DFT-LDA run on AuScSr₂O₆ (space group Fm-3m) finished: mean electronic relative permittivity = 5.954, long-wavelength refractive index (mean over directions) = 2.440, birefringence (extraordinary less ordinary index) = 0.000
GGA-PBEsol run on Cs2K2BeBi2 (space group R-3m) (remark: doubtful) finished: mean electronic relative permittivity = 5.602, mean lattice thermal conductivity at 300 K = 0.373 W/(m K), lattice thermal conductivity across the c axis at 300 K = 0.371 W/(m K), lattice thermal conductivity along the c axis at 300 K = 0.379 W/(m K), mean lattice thermal conductivity at 300 K with a single isotope of each element = 0.373 W/(m K), long-wavelength refractive index (mean over directions) = 2.367
GGA-PBEsol run on Zn₅S₄Te (space group Imm2) (remark: doubtful) finished: mean electronic relative permittivity = 6.807, long-wavelength refractive index (mean over directions) = 2.609
r²SCAN+D3(BJ)-ATM run on SrSnV2O8 (space group P-3m1), -4.5% biaxial strain in the (11-20) plane finished: mean electronic relative permittivity = 3.528, long-wavelength refractive index (mean over directions) = 1.878
GGA-PBEsol run on ZrHf₂S₆ (space group Cm), +1% [100] uniaxial strain (remark: doubtful) finished: mean electronic relative permittivity = 11.03, long-wavelength refractive index (mean over directions) = 3.321
GGA-PBEsol run on Cd₃PbSe₂Te₂ (space group Amm2) (remark: doubtful) finished: mean electronic relative permittivity = 10.24, mean lattice thermal conductivity at 300 K = 0.984 W/(m K), mean lattice thermal conductivity at 300 K with a single isotope of each element = 0.987 W/(m K), long-wavelength refractive index (mean over directions) = 3.201
GGA-PBEsol run on HgNa₂Se₂ (space group I4/mmm) finished: mean electronic relative permittivity = 4.645, long-wavelength refractive index (mean over directions) = 2.155, lowest optical phonon at the zone centre (negative if imaginary) = -25.78 cm⁻¹
r²SCAN run on BaWSe4 (space group I41/a) (remark: doubtful) finished: mean electronic relative permittivity = 6.104, long-wavelength refractive index (mean over directions) = 2.471
GGA-PBEsol run on Bi₂Se₃ (space group P2₁/m), (100) in-plane biaxial strain of -1.5% (remark: doubtful) finished: mean electronic relative permittivity = 16.50, long-wavelength refractive index (mean over directions) = 4.063 [measured: unstrained Bi2Se3 (R-3m): electronic permittivity = 25.6 (in the basal plane, infrared reflectivity)]
r²SCAN run on AuInTe2 (space group P1) (remark: doubtful) finished: mean electronic relative permittivity = 9.882, long-wavelength refractive index (mean over directions) = 3.143 [measured: AuInTe2 (amorphous): refractive index = 3.8 (film, at 650 nm)]
AM05 run on Sr2PbO4 (space group I4/mmm) finished: mean electronic relative permittivity = 4.510, long-wavelength refractive index (mean over directions) = 2.124, birefringence (extraordinary less ordinary index) = 0.005
GGA-PBEsol run on wurtzite-derived Mg₂SbN₃ (space group Cmc2₁) finished: mean electronic relative permittivity = 5.585, long-wavelength refractive index (mean over directions) = 2.363